Compound & Space group & Case & experiment & Functional & Remark & Result \\
\hline
BaNiSe2 & P4/nmm & - & - & r2SCAN with spin–orbit coupling & - & magnetic anisotropy constant 0.12 MJ/m³; magnetic anisotropy energy 0.076 meV per magnetic atom \\
InRh$_{2}$CoSc$_{4}$ & R$\bar{3}$m, No. 166 & - & - & r2SCAN with spin–orbit coupling & - & orbital moments (spins along c, Rh) 0.025 μB; orbital moments (spins along a, Rh) 0.025 μB \\
tetragonal NbYO$_{4}$ & I4$_{1}$/a, No. 88 & yttrium on the niobium site, under the most favorable growth conditions for the defect & - & r2SCAN with HSE06 band edges & - & formation energy with Fermi level in mid gap 0.27 eV \\
Ba6Pt2AuN & R3 & - & - & r²SCAN & - & plasma frequency 1.19 eV; rms Fermi velocity 2.30 ×10⁵ m/s; resistivity times mean free path 86.5 ×10⁻¹⁶ Ω m²; lowest plasma frequency 1.07 eV; highest plasma frequency 1.40 eV; resistivity times mean free path along best axis 68.9 ×10⁻¹⁶ Ω m² \\
AuMn$_{2}$Ti$_{3}$ & P4/mmm, No. 123 & - & - & r²SCAN & - & Neel temperature 1370 K; mean field temperature 1760 K; Curie Weiss temperature 1630 K; magnon bandwidth 487 meV \\
CmBr$_{2}$ & P6$_{3}$/mmc, No. 194 & - & - & r2SCAN with spin–orbit coupling & - & magnetic anisotropy constant -0.45 MJ/m³; magnetic anisotropy energy -0.26 meV per magnetic atom \\
AuPd$_{3}$Am$_{2}$Si$_{4}$ & P$\bar{4}$m2, No. 115 & 197Au Mössbauer spectrum & - & r²SCAN & - & quadrupole splitting (Au) -0.33 mm/s; field gradient Vzz (Au) -3.08 ×10²¹ V/m²; field gradient's asymmetry (Au) 0.00 \\
H-terminated diamond (100)/Ti interface & - & - & - & r²SCAN & - & interface energy 2.32 J/m² \\
Al$_{2}$Ba$_{3}$F$_{12}$ & Pnnm, No. 58 & titanium incorporated on the aluminum sublattice, under the most favorable growth conditions for the defect & - & r2SCAN with HSE06 band edges & - & formation energy with Fermi level at valence band top (charge 0) 0.09 eV \\
Cu2ZnSnSeS3 & P1 & Mn on Sn's site, in the growth that favours it most & - & r2SCAN with HSE06 band edges & further charges may be stable & formation energy with Fermi level in mid gap 0.69 eV \\
HgRb$_{2}$Te$_{2}$ & Ibam, No. 72 & - & - & r2SCAN+rVV10 & - & field gradient Vzz (Hg) 2.74 ×10²¹ V/m²; field gradient's asymmetry (Hg) 0.45 \\
ZnYGe & P6$_{3}$/mmc, No. 194 & valence-band holes & - & r2SCAN with spin–orbit coupling & The undoped crystal's own electrons and holes change the coefficient by 10 μV/K or more up to 10²¹ per cm³ at 300 K, up to 10²¹ at 600 K and up to 10²¹ at 900 K, and the second set's often at heavier doping and lower temperature too. Those values, of which some even have their sign reversed, hang on the overlap, and on giving electrons and holes the same relaxation time. r2SCAN can close a real gap. HSE06 gives these bands no gap & Seebeck coefficient at 300 K (doping 1e+18 per cm³) -8 μV/K; Seebeck coefficient at 300 K (doping 1e+19 per cm³) -8 μV/K \\
VPbO$_{3}$Cl & Pnma, No. 62 & structure from r2SCAN with the rVV10 vdW correction & band gap 2.25 eV (powder, diffuse reflectance) & G₀W₀@HSE06 & - & calculated band gap 3.78 eV \\
CaAu3Al7 & R-3c & - & - & r²SCAN & - & quadrupole coupling size (Au) 146 MHz; highest NQR line (Au) 76.3 MHz \\
Ca4NiO6 & R-3c & interstitial Ni & - & r2SCAN with HSE06 band edges & further charges may be stable & classical barrier to nonradiative capture (hole capture at charge +1) 0.38 eV \\
Ir$_{2}$Fe & P$\bar{3}$m1, No. 164 & - & - & r2SCAN with spin–orbit coupling & - & orbital moments (spins along c, Ir) 0.008 μB; orbital moments (spins along a, Fe) 0.097 μB; orbital moments (spins along a, Ir) 0.006 μB \\
BaPdP$_{2}$O$_{8}$ & C2/m, No. 12 & - & - & r²SCAN & - & rms displacement at 298 K (Ba, a) 0.111 Å; rms displacement at 298 K (Ba, b) 0.118 Å; rms displacement at 298 K (Ba, c) 0.083 Å; rms displacement at 298 K (Pd, a) 0.063 Å; rms displacement at 298 K (Pd, b) 0.056 Å; rms displacement at 298 K (Pd, c) 0.068 Å \\
CaPtSn3 & I4mm & - & - & r²SCAN & - & field gradient Vzz (Pt) -7.52 ×10²¹ V/m²; field gradient's asymmetry (Pt) 0.00 \\
BaGeSi3O9 & P-6c2 & Al on Ge's site, in the growth that favours it most & - & r2SCAN with HSE06 band edges & further charges may be stable & formation energy with Fermi level in mid gap 0.08 eV \\
Ba4Nb2O9 & P63/m & Mo on Nb's site, in the growth that favours it most & - & r2SCAN with HSE06 band edges & further charges may be stable & formation energy with Fermi level in mid gap -0.45 eV \\
cubic AlP (100) covered by cubic PtAl (100) & - & - & - & r2SCAN+rVV10 & this method failed a lab check: work of separation & work of separation 1.76 J/m² \\
MnBiAgCl$_{6}$ & P$\bar{3}$1c, No. 163 & - & - & r2SCAN+U+rVV10 & - & Neel temperature 1.2 K \\
ZnCo$_{14}$Fe & Amm2, No. 38 & - & - & r2SCAN with spin–orbit coupling & - & orbital moments (spins along b, Fe) 0.063 μB; orbital moments (spins along c, Fe) 0.057 μB \\
Cu$_{7}$YO$_{12}$ & Im$\bar{3}$, No. 204 & 600 K & - & r²SCAN & - & median free path (heat carriers) 32 nm; median speed (heat carriers) 3.8 km/s; median lifetime (heat carriers) 7.3 ps \\
SnCdCuAgSe$_{4}$ & I$\bar{4}$, No. 82 & - & - & r2SCAN+rVV10 & - & rms displacement along one axis at 298 K (Ag) 0.187 Å; rms displacement along one axis at 298 K (Cu) 0.156 Å; rms displacement along one axis at 298 K (Cd) 0.151 Å; rms displacement along one axis at 298 K (Sn) 0.115 Å; rms displacement along one axis at 298 K (Se) 0.129 Å \\
BiPt$_{5}$Ni & P4/mmm, No. 123 & - & - & r²SCAN & - & sizes of spin moments (with spin-orbit coupling, Ni) 1.20 μB; sizes of spin moments (with spin-orbit coupling, Pt) 0.11 μB \\
OsPb$_{2}$O$_{6}$ & P2$_{1}$/c, No. 14 & - & - & r²SCAN & - & field gradient's asymmetry (Pb) 0.07; field gradient Vzz (Os) 3.74 ×10²¹ V/m²; field gradient's asymmetry (Os) 0.85; quadrupole coupling size (Os) 77.8 MHz; highest NQR line (Os) 43.4 MHz \\
TiBaO$_{3}$ & C222$_{1}$, No. 20 & carbon incorporated on the oxygen sublattice, direct coordinates 0.0 0.16 0.92, Wyckoff symbol 8c & - & r2SCAN with HSE06 band edges & - & transition level below conduction band (+4/+2) 1.15 eV \\
IrHf$_{2}$Ge$_{2}$ & C2/m, No. 12 & - & - & r²SCAN & - & field gradient Vzz (Ir) 12.6 ×10²¹ V/m²; field gradient's asymmetry (Ir) 0.95; quadrupole coupling size (Ir) 249 MHz; highest NQR line (Ir) 142 MHz \\
tetragonal PdO & P42/mmc & - & - & HSE06 with spin–orbit coupling & - & undoped Seebeck coefficient with scattering by density of states (600 K) 237 μV/K; undoped Seebeck coefficient with scattering by density of states (900 K) 51 μV/K \\
V$_{2}$O$_{5}$ & Cc, No. 9 & - & - & r²SCAN & - & rms displacement along one axis at 298 K (V) 0.099 Å; rms displacement along one axis at 298 K (O) 0.128 Å \\
Ga$_{8}$Au$_{2}$Pd & C2/m, No. 12 & - & - & r²SCAN & - & field gradient's asymmetry (Pd) 0.34; field gradient Vzz (Au) 6.35 ×10²¹ V/m²; field gradient's asymmetry (Au) 0.99 \\